crystal, symmetry, system, functional, remark, result, lab value
HfTiSi4, #38, -, RPBE, doubtful: it includes the strain energy of another functional's geometry, E_form -0.51 eV per atom, -
Zn5S3SeTe (100), #44, film 8.0 angstroms in thickness, PBE, -, electron affinity (EA) 3.78 eV, -
LiC6 (10-10), #191, film 7.5 angstroms in thickness, rSCAN, doubtful: it includes the strain energy of another functional's geometry, surface energy 3.88 J/m², -
Ga2NP, #160, "N-site S, 1/7 substitution", PBEsol, -, substitutional energy -0.91 eV, -
zincblende ZnS, #216, -, SevenNet-0 (machine-learned potential), -, volume per atom 20.2 Å^3/atom, volume 19.09 Å³/atom (diffraction)
SrLiFeO3, #10, -, PBEsol, -, "near-Fermi-level density of states (DOS, window half-width ≈ 0.4 eV) 0.218 states/eV per atom; spin polarization near the Fermi level -97.01 %; maximum site-projected spin moment 2.557 Bohr magnetons", -
AuCuAl4, #97, "neutral Al on the Au site, calculated in a cell of 24 atoms", PBE, -, "near-Fermi-level density of states (DOS, window half-width ≈ 0.4 eV) 0.299 states/eV per atom", -
In2GaAlP4 (11-20), #156, film 10.1 angstroms in thickness, r2SCAN+SOC, doubtful: it includes the strain energy of another functional's geometry, surface energy 0.67 J/m², -
ScAlSb2 (11-20), #160, film 8.9 angstroms in thickness, SCAN, "doubtful: the cells may differ in a second way, such as a distortion that only some of them made, so their differences needn't come from the stated change", IP 5.21 eV, -
Ta6SnPb, #200, -, PBEsol, "doubtful: the average over energy may be far from the value at the Fermi level itself, and can even change the other way", "near-Fermi-level density of states (DOS, window half-width ≈ 0.4 eV) 0.888 states/eV per atom", -
InGaSbAs (11-20), #156, film 6.4 angstroms in thickness, PBEsol, -, calculated E_gap 0.38 eV, -
Hf2Zr2C3N, R3m, -, LAK, -, "near-Fermi-level density of states (DOS, window half-width ≈ 0.4 eV) 0.140 states/eV per atom", -
InBr (010), #63, film 12.1 angstroms in thickness, PBE, -, IP 4.73 eV, -
Mg2TiGeO6, R3, "Li substituting for Mg (site 1 of 2), 1 in 8", vdW-DF-C09, doubtful: it includes the strain energy of another functional's geometry, substitutional energy 3.76 eV, -
Ga2PAs (100), #115, film 17.7 angstroms in thickness, HSE06@PBE, -, IP 5.42 eV, -
LaOH, #129, "O-site As, 1/8 substitution", r2SCAN, -, maximum site-projected spin moment 0.312 Bohr magnetons, -
B2 CoGa (110), -, film 8.2 angstroms in thickness, PBE, -, surface energy 1.43 J/m², -
Hf2Zr2TiWN6, #5, -, PBE, -, crystal density 10.50 g/cm^3; mean nearest-neighbour distance 2.209 angstrom; cell parameter a 5.491 angstrom; cell length b 9.515 angstrom; lattice constant c 5.482 angstrom; angle β between the conventional lattice vectors a and c 109.2 degrees, -
Pb3HgSeTe3, #38, -, PBEsol, -, calculated E_LUMO − E_HOMO 0.000 eV, -
niccolite (NiAs), -, "(11-20)-oriented surface, film 5.4 angstroms in thickness", PBEsol, -, "near-Fermi-level density of states (DOS, window half-width ≈ 0.4 eV) 0.639 states/eV per atom", -
CdHgS2, #156, "neutral vacancy on the S sublattice (site 5 of 6), 36-atom cell, chemical potentials of the pure elements", revPBE, doubtful: it includes the strain energy of another functional's geometry, formation energy 1.20 eV, -
TiAl3-type TaPd3 (100), -, film 7.9 angstroms in thickness, PBE, -, surface energy 2.07 J/m², -
Na3PS2Se2, #4, -, HSE06+D3(BJ), -, calculated E_gap 2.49 eV, -
rock-salt YS, Fm-3m, "(001) surface, 11.1 Å film", PBE, -, mean nearest-neighbour distance 2.734 angstrom; film thickness measured between the outermost atomic centers 8.740 angstrom; separation of the closest pair of atoms 2.685 angstrom, -
HfTa2C3 (001), #63, film 6.7 angstroms in thickness, rev-vdW-DF2, -, workfunction 3.60 eV, -
AlCu (101), #123, film 10.7 angstroms in thickness, PBE, doubtful: it includes the strain energy of another functional's geometry, surface energy 0.55 J/m², -
1T-PtSe2, #164, "freestanding sheet, layer number N = 1", rev-vdW-DF2, -, E_form -0.27 eV per atom, -
CaF2-type CoSi2, -, -, r2SCAN, -, "near-Fermi-level density of states (DOS, window half-width ≈ 0.4 eV) 0.333 states/eV per atom", -
BaSiN2, #64, -, SevenNet-0 (machine-learned potential), -, volume per atom 15.8 Å^3/atom, "volume 15.09 Å³/atom (150 K, diffraction)"
W3MoSe4Te4, #6, -, LDA, -, calculated E_LUMO − E_HOMO 0.000 eV, -
SiGe3N4O2, #1, "neutral vacancy on the N sublattice (site 1 of 4), calculated in a cell of 30 atoms", PW91, doubtful, net spin magnetic moment per cell 1 Bohr magnetons, -
SrSnP (100), #129, film 10.8 angstroms in thickness, revPBE, -, workfunction 3.10 eV, -